First-principles data

At the PBEsol level, MgGe$_2$ [I4/mmm] shows a computed electronic band gap of 0.00 eV.

According to HSE06, AgCrP2S6 [P2/c] (remark: not the ground state) has a largest local magnetic moment (spin contribution) of 3.042 μ_B.

Experimentally, CO2 (Pa-3) has a volume of 14.82 Å³/atom (150 K, diffraction). According to HSE06+D3, CO2 [Pnma] (remark: doubtful: two programs disagree under rVV10) has an average volume per atom of 15.3 Å³/atom.

According to EAM (force field), Cu$_3$Mo$_{13}$ [Amm2] (+1.5% shear strain between [100] and [001]) has a strain energy of 1.084 meV/atom and a stress in shear of 1.516 GPa.

According to r2SCAN, Sr$_2$Zr$_3$O$_8$ [C2/m] has an average volume per atom of 15.4 Å³/atom.

According to PBEsol+DMFT, Mg$_4$NiRhCo$_2$Sb$_4$ [I222] has a largest long-lived d-shell local moment in the paramagnetic state of 0.597 μ_B, a largest equal-time local magnetic moment of any d shell of 1.421 μ_B and a mass enhancement factor of 1.804.

In experiments on SrPd5 (P6/mmm), the volume is 18.66 Å³/atom (diffraction). According to LDA, SrPd5 [F-43m] has an average volume per atom of 17.0 Å³/atom.

According to HSE06, In3Al2PSb4 [Cm] has an average volume per atom of 30.4 Å³/atom.

At the TPSS level, InB$_3$N$_4$ [Amm2] (+1.5% biaxial strain in the (010) plane, other dimensions held) shows an electron effective mass m* of 0.27 m_0.

At the r2SCAN+rVV10 level, PbSrAsBr [R3m] shows an E$_{form}$ of -1.39 eV per atom.

According to PBEsol, ordered Cd$_{0.5}$Zn$_{0.5}$Te [R3m] (-2% biaxial strain in the (0001) plane) has a strain energy of 6.881 meV/atom and an average in-plane stress (tensile positive) of -1.755 GPa.

According to rVV10, Sc2BiSbTe6 [Cm] has an average volume per atom of 32.7 Å³/atom.

According to r2SCAN, rock-salt barium oxide [Fm$\bar{3}$m] has an average volume per atom of 21.3 Å³/atom.

At the PBEsol level, Ti$_2$Zr$_2$O [P4/mmm] (-0.8% biaxial strain in the (110) plane) shows a near-Fermi-level density of states (DOS, window half-width ≈ 0.2 eV) of 1.114 states/eV per atom, a strain energy of 1.641 meV/atom and an average in-plane stress (tensile positive) of -1.867 GPa.

At the PBEsol level, AlB$_2$N$_3$ [P6$_3$mc] shows a computed lowest direct bandgap of 4.869 eV.

Experimentally, unstrained Mn2AlB2 (Cmmm) has a band gap of 0 eV (metallic, no gap). At the HSE06 level, manganese aluminum boride MAB phase (+1.2% biaxial strain in the (001) plane) shows a computed electronic band gap of 0.00 eV.